PET-OMat-S (machine-learned potential) predicts that monoclinic Mg2AgZn2Hg [#12] has a cell volume per atom of 18.9 Å³ per atom.

MACE-MPA-0+D3(BJ) (machine-learned potential) predicts that trigonal ScY3Ga2N6 [#156] (in the ScIn3Ga2N6 lattice) has a lowest zone-center optical phonon frequency (negative if imaginary) of 28.40 cm-1.

TASK predicts that ZnGeN2 [I-42d] has a hole effective mass (harmonic mean over directions) of 0.493 m_e.

PET-OMat-S (machine-learned potential) gives tetragonal InGeGaTe3 [#107] (ε_biax = -1% in the (100) plane) a lowest zone-center optical phonon frequency (negative if imaginary) of -64.55 cm-1.

r²SCAN predicts that NaSbO2 [C2/c] has a calculated density of 4.798 g/cm³, an average nearest-neighbour interatomic distance of 2.057 angstrom, a lattice parameter a of 7.514 angstrom, a b-axis length of 7.530 angstrom, a c of 5.543 angstrom and a β angle of the conventional unit cell of 128.7 deg.

GGA-PBEsol predicts that cubic Gd3ScS [#221] has a bulk modulus B of 56 GPa.

r²SCAN predicts that orthorhombic Rb2NbSeBr3Cl2 [#42] has a calculated smallest valence-to-conduction band gap at the same k-point of 1.544 eV.

evGW0@r2SCAN predicts that tetragonal AlB3N4 [#115] (-1.5% axial strain in the [110] direction) has a calculated Eg of 4.80 eV.

When unstrained MgTe (F-43m) is measured, the band gap is 3.67 eV (2 K). r²SCAN gives NiAs-type MgTe [P63/mmc] (+1.5% biaxial strain in the (0001) plane, other dimensions held) a calculated Eg of 1.33 eV.

LDA gives monoclinic LiCu2VSe2S2 [#3] a bulk modulus B of 30 GPa.

GGA-PBEsol gives TaWRu3Co3 [P4mm] a bulk modulus B of 302 GPa.

In the lab, BaSiF6 (R-3m) shows a volume of 13.08 Å³/atom (diffraction). r²SCAN predicts that BaSiF6 [R-3m] has a cell volume per atom of 13.0 Å³ per atom.

r²SCAN gives cubic FrCsAgAlCl6 [#216] (remark: without LO-TO splitting) a highest optical phonon frequency at Γ of 303 cm-1.

GGA-PBEsol gives tetragonal TiZn2Ga [#123] a θD from elastic constants of 443.9 K.

LDA predicts that K3AuI2 [I4/mmm] has a calculated Eg of 3.03 eV.

r²SCAN predicts that trigonal Sn4Si3C [#156] (ε_biax = +1.5% in the (0001) plane) has a lattice parameter a of 4.139 angstrom, a c of 13.47 angstrom, a calculated density of 4.744 g/cm³, an average nearest-neighbour interatomic distance of 2.411 angstrom, a shortest C–X distance (X in the first shell) of 2.219 angstrom and a maximum first-shell C–neighbour separation r_max of 2.463 angstrom.

r²SCAN gives orthorhombic Sr2Au4ZnGaIn2 [#21] a calculated Eg of 0.00 eV.

Experimentally, unstrained GaAs (F-43m) has a band gap of 1.35 eV (direct). TPSSh gives wurtzite GaAs [#186] (ε_biax = -3% in the (11-20) plane) a calculated smallest valence-to-conduction band gap at the same k-point of 1.000 eV, a strain-induced change in total energy of 20.76 meV per atom and a half-trace of the in-plane stress tensor (compression negative) of -4.858 GPa.

GGA-PBEsol predicts that NaKO [R3m] has a bulk modulus B of 31 GPa.

Measurements on K2ZnSe2 (Ibam) find a band gap of 3.4 eV (powder, diffuse reflectance). r2SCAN0+SOC gives orthorhombic K2ZnSe2 [#72] a calculated Eg of 4.08 eV.

LAK gives rhombohedral HfZrGeP [#160] a cell volume per atom of 19.9 Å³ per atom.

r²SCAN gives monoclinic MgZnHg2S4 [#8] a bulk modulus B of 62 GPa.

PET-OMAD-S (machine-learned potential) gives orthorhombic CdZn2S2Se [#36] a heat of formation of -0.72 eV per atom.

r²SCAN predicts that trigonal Pb3S2Te [#164] has a cell volume per atom of 29.2 Å³ per atom.